* Ta5Zr2TiSi4 (Cmm2): r2SCAN meta-GGA ρ 10.35 g/cm3, average nearest-neighbor distance ⟨d_NN⟩ 2.631 Å, unit-cell edge length a 5.104 Å, b 8.954 Å, cell parameter along the c axis 8.758 Å, mean bond length between the Ti site and its 15 nearest neighbours 3.053 Å
* zinc-blende Si0.5Ge0.5: DFT (PBE) (remark: without LO-TO splitting) highest-frequency Γ mode without LO–TO splitting 398 cm-1 [experiment: Si0.5Ge0.5 (diamond-type random alloy, Fd-3m): highest zone-centre phonon = 490 cm⁻¹ (film, 300 K, Raman scattering)]
* rock-salt strontium telluride (Fm-3m), ε_biax = +1.6% in the (001) plane: r2SCAN meta-GGA harmonic mean of the directional hole effective masses 0.392 m₀, strain energy per atom 4.905 meV/atom, mean in-plane stress (negative in compression) 1.306 GPa
* ordered Sn0.75Ge0.25O2 (P2/m): DFT (PBE) incompressibility 180 GPa
* Li4Rh2ZnPb (R3m): LAK (remark: doubtful: it includes the strain energy of another functional's geometry) formation energy -0.3 eV per atom
* VTiN2 (Pmm2), ε_biax = +1% in the (010) plane: r2SCAN meta-GGA unit-cell edge length a 2.689 Å, b 2.801 Å, cell parameter along the c axis 4.926 Å, ρ 5.675 g/cm3, average nearest-neighbor distance ⟨d_NN⟩ 2.095 Å, min. V–1NN distance 2.078 Å
* ordered Ge0.625Si0.375 (P3m1): r2SCAN meta-GGA calculated E_g 0.6 eV
* calcium acetylide-II (C2/c): DFT-LDA V/N 15 Å3/atom [experiment: CaC2 (P-1): volume = 16.32 Å³/atom (diffraction)]
* InSbTe3, nanosheet, under an in-plane biaxial strain of +1.5%: r2SCAN meta-GGA (remark: doubtful) electronic DOS in a window of about ±0.2 eV centered on the Fermi energy 0.068 states/eV per atom
* Mo3Nb2HfN6 (P-6m2), P-6m2 ordered phase, 0% dissimilar pairs: LAK (remark: doubtful: it includes the strain energy of another functional's geometry) ΔE relative to the P3m1 configuration -8.207 meV/atom
* GaSc3O6 (R3), +3% equibiaxial strain in (11-20), other strain components zero: PBEsol0 calculated direct gap E_g,dir 6.681 eV
* CoNiGe4 (R-3m): r2SCAN meta-GGA electronic DOS in a window of about ±0.2 eV centered on the Fermi energy 0.272 states/eV per atom
* Mo2Ru2CP3 (P3m1): DFT-LDA electronic DOS in a window of about ±0.2 eV centered on the Fermi energy 0.647 states/eV per atom
* ordered TiSi0.5Ge0.5 (Pmmm), ε_biax = -1.5% in the (001) plane: TPSS electronic DOS in a window of about ±0.2 eV centered on the Fermi energy 0.576 states/eV per atom
* FeCo3B4 (Cm): MACE-MPA-0 (machine-learned potential) V/N 8 Å3/atom
* B5NP2As2 (R3m): DFT (PBE) V/N 12 Å3/atom
* NiAl7 (I4/mmm), +3.6% biaxial strain in the (001) plane: r2SCAN meta-GGA electronic DOS in a window of about ±0.2 eV centered on the Fermi energy 0.320 states/eV per atom, mean in-plane stress (negative in compression) 7.445 GPa
* AlGa5N6 (R3), ε_biax = -2.4% in the (0001) plane: PET-OMat-S (machine-learned potential) strain energy per atom 18.13 meV/atom, mean in-plane stress (negative in compression) -10.84 GPa
* cubic Li3Bi (Fm-3m): DFT-LDA V/N 18 Å3/atom
* trigonal selenium, ε_biax = +1% in the (0001) plane: PBE+D3(BJ) unit-cell edge length a 4.102 Å, cell parameter along the c axis 5.107 Å, ρ 5.287 g/cm3, average nearest-neighbor distance ⟨d_NN⟩ 2.439 Å, min. Se–1NN distance 2.439 Å, d_max from Se to its first coordination shell 2.439 Å [experiment: unstrained Se (P3121): a = 4.364 Å (300 K); unstrained Se (grey, P3121): density = 4.8 g/cm³ (298 K)]
* AlAuS3 (Cc): PET-MAD-S 1.6 (machine-learned potential) G_H 27.61 GPa, Hill-averaged Young's modulus 67.56 GPa, Poisson's ratio (Hill) 0.224, speed of sound (longitudinal, polycrystalline) 3.862 km/s, polycrystalline transverse sound velocity 2.305 km/s, Debye temperature from elastic wave velocities 277.7 K
* GaFeO2Br2, nanosheet: HSE06 hybrid DFT (remark: doubtful) ionization potential (IP) 7.6 eV
* ordered Mg0.2Zn0.8O (R-3m): rigid-ion Morse (force field) V/N 9 Å3/atom
* IrCo2 (P3m1), at 6 GPa: DFT (PBEsol) electronic DOS in a window of about ±0.4 eV centered on the Fermi energy 1.141 states/eV per atom, largest local magnetic moment (spin contribution) 1.733 μB
* CaGe2 (I4/mmm): PBE+D3(BJ) calculated E_g 0.0 eV
* stishovite (SiO2) (P42/mnm), -3.6% uniaxial strain along [110], other dimensions held: DFT-LDA calculated direct gap E_g,dir 6.185 eV [experiment: unstrained SiO2 (P42/mnm): optical gap = 8.75 eV (single crystal, 290 K, optical absorption threshold)]
* BiAuK2 (F-43m): DFT (PBE) (remark: without LO-TO splitting) highest-frequency Γ mode without LO–TO splitting 141 cm-1
* cobalt disilicide (I4/mmm): r2SCAN meta-GGA electronic DOS in a window of about ±0.2 eV centered on the Fermi energy 0.288 states/eV per atom, avg. Fermi velocity v_F 6.894 10⁵ m/s
* beta-lead(II) fluoride: WC V/N 17 Å3/atom [experiment: volume = 17.38 Å³/atom (diffraction)]
* WS3 (P4/ncc): DFT-LDA (remark: doubtful: it includes the strain energy of another functional's geometry) E − E(P4/nmm) -304.0 meV/atom
* Fe10Re2Tm (Immm): DFT (PBE) V/N 13 Å3/atom
* Ti3NbSi8 (Pmm2), uniaxial strain ∥ [100]: +2%: PET-OMat-S (machine-learned potential) strain energy per atom 3.639 meV/atom, axial stress under uniaxial loading (tensile positive) 3.982 GPa